Formula, Space group, Case, experiment, Functional, Remark, Result
AuFeV₂O₇, "C2, no. 5", +1.5% biaxial strain in the (001) plane, -, DFT (PBE), -, unit-cell parameter a 7.379 Å; length of lattice vector b 8.377 Å; unit cell dimension c 5.049 Å; density 5.191 g cm⁻³; mean nearest-neighbor separation 1.786 Å; shortest bond length from V to its first coordination sphere 1.684 Å
L11 PdPt, "R-3m, no. 166", +3% shear strain between [11-20] and [0001], -, DFT (LDA), -, calculated VBM–CBM gap 0.00 eV
W2SiC, P4/mmm, on the lattice of Ta2SiC, -, PET-OMAD-S (machine-learned potential), -, lowest q = 0 optical phonon frequency ν_opt (minus sign if imaginary) -161.1 1/cm
LuNi₄Sn, "F-43m, no. 216", -, volume = 14.18 Å³/atom (diffraction), MACE-MPA-0 (machine-learned potential), -, cell volume per atom 14.2 Å3/atom
ZrSSe, -, sheet, -, WC, -, VBM depth below vacuum 5.87 eV
In2AlBZrO6, R3m, -, -, DFT (r2SCAN), doubtful, reciprocal of the direction-averaged inverse hole effective mass 1.971 m0
ZrS₂ (zirconium(IV) sulfide), -, 2D form, -, DFT (PBE), -, lowest q = 0 optical phonon frequency ν_opt (minus sign if imaginary) 142.8 1/cm
Li₃Cd, "Fm-3m, no. 225", -, -, DFT (LDA), -, cell volume per atom 16.4 Å3/atom
Al4Sb2AsP, P-42m, -, -, DFT (PBE), -, density 3.655 g cm⁻³; mean nearest-neighbor separation 2.509 Å; unit-cell parameter a 5.917 Å; unit cell dimension c 5.934 Å; mean bond length between the Al site and its 4 nearest neighbours 2.567 Å
Ag3Cu3Sn2, Pm, -2% biaxial strain in the (100) plane, -, DFT (PBE), -, cell volume per atom 16.9 Å3/atom
HfTiSi₂, "Pmc2₁, no. 26", +3% biaxial strain in the (001) plane, -, DFT (LDA), -, cell volume per atom 15.9 Å3/atom
Mg₂Ni, "P6₂22, no. 180", at 20 GPa, -, MACE-MPA-0 (machine-learned potential), -, cell volume per atom 14.1 Å3/atom
TiMoSi₄, "F222, no. 22", +3% uniaxial strain along [001], -, DFT (PBE), -, cell volume per atom 14.0 Å3/atom
Sb₂S₃ (antimony sulfide), -, "2D form, +1.6% uniaxial strain along a shortest lattice vector, other dimensions held", -, DFT (PBE), -, E(ε) − E(0) 1.338 meV per atom; uniaxial stress (tension positive) 1.211 N/m
rock-salt TiN, Fm-3m, +1.5% biaxial strain in the (001) plane, -, PET-MAD-S 1.6 (machine-learned potential), without LO-TO splitting, ω_max(Γ) 547 1/cm
K2Li2AsBr, R3m, at 2 GPa, -, PBE+D4, -, calculated smallest direct gap 0.390 eV
Bi₂Te₃ (bismuth(III) telluride), "R-3m, no. 166", "+1.6% biaxial strain in the (0001) plane, other dimensions held", unstrained Bi2Te3 (R-3m): smallest direct gap = 0.18 eV, HSE06@PBE, -, calculated smallest direct gap 0.503 eV
MgZnSe₂, "P3m1, no. 156", -, -, DFT (LDA), -, reciprocal of the direction-averaged inverse hole effective mass 0.357 m0; Hill-averaged shear modulus GH 18.33 GPa; aggregate Young's modulus Y (VRH) 49.81 GPa; second-order elastic constant C11 84.97 GPa; second-order elastic constant C12 48.34 GPa
Ti₂TaNbRu₄, "P4/mmm, no. 123", "+2% uniaxial strain along [110], other dimensions held", -, DFT (r2SCAN), -, mean nearest-neighbor separation 2.714 Å; shortest bond length from Ti to its first coordination sphere 2.711 Å; longest Ti–neighbour distance in the first coordination sphere 2.724 Å
MoSeTe, R3m, -1.2% biaxial strain in the (0001) plane, -, PET-OMat-S+D3(BJ) (machine-learned potential), without LO-TO splitting, ω_max(Γ) 324 1/cm
BaCaTi₂O₆, "Pmm2, no. 25", -, -, DFT (PBE), -, cell volume per atom 13.1 Å3/atom
Ga₇NSb₆, "R3m, no. 160", -, -, PW91, -, N(E) within ~0.4 eV of EF 0.128 states/eV per atom
half-Heusler LiCdP, "F-43m, no. 216", -, -, DFT (PBEsol), -, reciprocal of the direction-averaged inverse hole effective mass 0.150 m0
LiSbSe₂, "Cm, no. 8", -, -, DFT (PBE), doubtful: the gap is so narrow that the bands may be crossed or inverted, calculated VBM–CBM gap 0.05 eV
CaSnO₂, "P4mm, no. 99", -, -, rev-vdW-DF2, doubtful: the cell is unstable against strain in DFT, second-order elastic constant C11 70.76 GPa; second-order elastic constant C12 76.57 GPa; second-order elastic constant C13 21.76 GPa; second-order elastic constant C33 23.58 GPa; second-order elastic constant C44 5.83 GPa
LaRhGe₃, "I4mm, no. 107", -, -, WC, -, N(E) within ~0.2 eV of EF 0.330 states/eV per atom
Ba₂PbSnO₆, "P4/mmm, no. 123", -, -, DFT (PBEsol), -, E_form -2.02 eV per atom
rock salt tantalum monocarbide, "Fm-3m, no. 225", -, -, DFT (PBE), -, N(E) within ~0.2 eV of EF 0.319 states/eV per atom; ⟨vF⟩ 9.505 10⁵ m/s
BaHfPCl, "R3m, no. 160", -, -, PW91, -, cell volume per atom 25.5 Å3/atom
Cd₅Se₄Te, "I-4m2, no. 119", -, -, DFT (PBEsol), -, E_form -0.51 eV per atom
MgCdZnO₃, "P3m1, no. 156", -1% biaxial strain in the (11-20) plane, -, DFT (LDA), -, cell volume per atom 10.4 Å3/atom
ZrC (zirconium monocarbide), "R3m, no. 160", -, -, DFT (PBE), doubtful: it includes the strain energy of another functional's geometry, energy per atom referenced to form 1 in space group P63mc 16.90 meV per atom